Calculated properties

compound  symmetry  case  method  result  experiment
Ba2IrO5  Pnma  (101) surface  r2SCAN  surface energy 0.58 J/m²  -
CsAu  Fm-3m  -  r2SCAN  V/N 48.0 Å^3/atom  CsAu (Pm-3m): volume = 38.71 Å³/atom (diffraction)
MgNi3Fe5Cr3O16  R3m, #160  -  r2SCAN  magnetic moment per atom 0.00 Bohr magnetons per atom  -
MgTi3O4  C2/m, #12  -  r²SCAN+U  maximum atomic magnetic moment μ_max 0.77 μ_B; magnetization 0.00 T  -
SrSi8  R-3m, #166  -  r2SCAN  shear elastic modulus 59.9 GPa; elastic modulus 144 GPa  -
Li2VO2F  Cmcm, #63  -  r²SCAN+U  crystallographic density Dx 3.72 g/cc; formation energy ΔEcp relative to the most competing phases 66 meV per atom  -
Mn5Pd4Ga3  P4/mmm, #123  -  r2SCAN  magnetic moment per atom 0.17 Bohr magnetons per atom  -
Ba2V3(BF4)F18  R3, #146  start: r²SCAN  GW (G0W0@r²SCAN)  theoretical band-gap energy 8.04 eV  -